compound  space group  case  method  remark  calculated band gap [eV]  measured
copper cobalt tin sulphide  #42  -  HSE06  -  1.09  -
ordered PbS0.75Te0.25  #12  +0.75% uniaxial strain along [100]  HSE06  -  0.94  -
Al5CuRh4  #123  -1.2% biaxial strain in the (001) plane  BLYP  -  0.00  -
diniobium pentoxide  #51  +1% biaxial strain in the (001) plane  HSE06  -  2.63  unstrained Nb2O5 (Pbam): band gap 3.35 eV (powder, diffuse reflectance)
AgCu4Ir  #156  +3% uniaxial strain along [11-20]  HSE06  -  0.00  -
AlGaScN3  #156  -  r²SCAN+rVV10  -  1.73  -
BeCa3N2O  #123  -  HISS  -  2.95  -
MgSn2Se3  C2/m  Immm order  PBEsol  doubtful: the gap is so narrow that the bands may be crossed or inverted  0.05  -